Computed values

| Crystal | Symmetry | System | Functional | Volume [Å³/atom] | lab value |
|---|---|---|---|---|---|
| iron palladium silicide FePd4Si2 | R-3m | - | PET-OMat-S (machine-learned potential) | 14.6 | - |
| GeO2 | Pbca | - | vdW-DF3-opt1 | 9.9 | GeO2 (P42/mnm): volume = 9.23 Å³/atom (diffraction) |
| Nb2GaC MAX phase | P63/mmc | -1% uniaxial strain along [0001] | GGA-PBEsol | 14.1 | - |
| Cd7S3Te4 | R3m | - | PBEsol+D3 | 28.6 | - |